SevenNet-l3i5 (machine-learned potential) gives orthorhombic Al$_{2}$SiO$_{5}$ (space group Cmcm) an average volume per atom of 9.5 A^3/atom. Experimentally, Al2SiO5 (P-1) has a volume of 9.19 Å³/atom (diffraction). r2SCAN gives monoclinic Mn$_{2}$FeAs$_{2}$O$_{8}$ (space group P2$_{1}$/c) a net magnetization of 0.00 μ_B/atom. r2SCAN gives trigonal zirconium tantalum nitride (ZrTaN$_{2}$) (space group P-3m1) (remark: doubtful: it includes the strain energy of another functional's geometry) an E$_{form}$ of -1.26 eV/atom. r2SCAN+rVV10 predicts that orthorhombic bismuth selenide (Bi$_{2}$Se$_{3}$) (space group Pnma) has an electron band mass of 0.44 mₑ. Measurements on Bi2Se3 (trigonal, R-3m) find an electron mass of 0.15 m_e (density-of-states). PBE+D3(BJ) gives zinc blende AlAs (space group F-43m) a calculated smallest direct gap of 2.013 eV. Experimentally, it has a smallest direct gap of 3.0 eV (approximate). LDA predicts that gamma-Ge$_{3}$N$_{4}$ (space group Fd-3m) has an average volume per atom of 10.0 A^3/atom. PET-MAD-S 1.6 (machine-learned potential) predicts that V3B2 (space group P4/mbm) (+4.5% shear strain between [001] and [100]) has a strain energy per atom of 12.07 meV/atom and a τ$_{shear}$ of 8.882 GPa. GFN1-xTB (tight binding) predicts that trigonal ordered Ge$_{0.875}$Sn$_{0.125}$ (space group P3m1) (-3% equibiaxial strain in (0001)) (remark: without LO-TO splitting) has a highest-frequency Γ mode without LO–TO splitting of 254 cm^-1. As measured, Ge0.875Sn0.125 (alloy, diamond cubic, biaxially strained, Fd-3m) has a highest zone-centre phonon of 295 cm⁻¹ (film, 125 K, Raman spectroscopy). PBE+D3(BJ) predicts that hexagonal niobium tungsten molybdenum selenide (NbW$_{2}$MoSe$_{8}$) (space group P-6m2) has an average volume per atom of 20.1 A^3/atom. PBE0@PBE predicts that CLYC (Cs$_{2}$LiYCl$_{6}$) has a calculated smallest direct gap of 7.312 eV. Experiment gives it a band gap of 7.5 eV (estimate from optical spectroscopy). PBEsol gives pyrite-type RuS$_{2}$ (space group Pa-3) an electron band mass of 0.33 mₑ. HSE06@PBE predicts that Ga2AlBN4 (space group Pm) (-1% biaxial strain in the (001) plane) has a calculated smallest direct gap of 3.697 eV. PBEsol gives PtP2 (space group C2/c) a mean Pt-site bond distance (CN = 4) of 2.323 Å. PBE predicts that SnO2 (space group P3121) (+0.5% biaxial strain in the (10-10) plane) has a lattice parameter c of 6.416 Å, a density ρ of 4.498 g/cc, an avg. NN distance r$_{NN}$ of 1.968 Å, a shortest O–X distance (X in the first shell) of 1.968 Å, a d$_{max}$ from O to its first coordination shell of 1.976 Å and a (10-10) out-of-plane strain of -0.465 %. In experiments on unstrained SnO2 (phase not stated), the density is 6950 kg/m³ (tetragonal). PBEsol gives hexagonal ordered CdCl$_{1.5}$Br$_{0.5}$ (space group P-6m2) a density ρ of 3.780 g/cc, an avg. NN distance r$_{NN}$ of 2.552 Å, a lattice parameter a of 4.515 Å, a lattice parameter c of 10.23 Å and a mean Cd-site bond distance (CN = 5) of 2.587 Å. PBE gives monoclinic zirconium tungsten molybdenum nitride (ZrW$_{2}$MoN$_{4}$) (space group P2/m) (+1.6% strain along [100], no Poisson relaxation) (remark: doubtful: the k-mesh, or the interpolation on it, may be too coarse) an electronic DOS in a window of about ±0.2 eV centered on the Fermi energy of 0.426 states/eV per atom. CHGNet 0.3.0 (machine-learned potential) predicts that antifluorite Mg2Ge (space group Fm-3m) has a B$_{0}$ of 64 GPa. Experiment gives it a bulk modulus of 54.6 GPa (single crystal, from measured single-crystal elastic constants). PBEsol predicts that monoclinic W$_{3}$Ag intermetallic (space group P2/m) (+2% equibiaxial strain in (010)) has an electronic DOS in a window of about ±0.2 eV centered on the Fermi energy of 0.707 states/eV per atom. PBEsol predicts that monoclinic scandium indium nitride (Sc$_{5}$In$_{2}$N$_{7}$) (space group C2/m) has an average volume per atom of 11.5 A^3/atom. PET-MAD-S 1.6 (machine-learned potential) gives mullite-type Bi$_{2}$Al$_{4}$O$_{9}$ an average volume per atom of 11.9 A^3/atom. As measured, Bi2Al4O9 (Pbam) has a volume of 11.91 Å³/atom (300 K, diffraction). PET-MAD-S 1.6 (machine-learned potential) predicts that orthorhombic titanium hafnium vanadium silicide (Ti$_{2}$HfVSi$_{8}$) (space group C222) has a B$_{0}$ of 136 GPa. rigid-ion Morse (force field) predicts that orthorhombic ordered Ba$_{0.5}$Sr$_{0.5}$ZrO$_{3}$ (space group Amm2) (+4.5% equibiaxial strain in (001)) has an average volume per atom of 15.4 A^3/atom. PBE gives monoclinic indium aluminum oxide (InAlO$_{3}$) (space group Cm) (uniaxially strained by -2.25% along [001]) a lattice parameter a of 12.33 Å, a lattice constant b of 3.132 Å, a lattice parameter c of 6.324 Å, a density ρ of 5.377 g/cc, an avg. NN distance r$_{NN}$ of 1.915 Å and a shortest Al–X distance (X in the first shell) of 1.821 Å. r2SCAN gives orthorhombic ordered Ba$_{0.8}$Ca$_{0.2}$ZrO$_{3}$ (space group Cmmm) an electron band mass of 0.52 mₑ.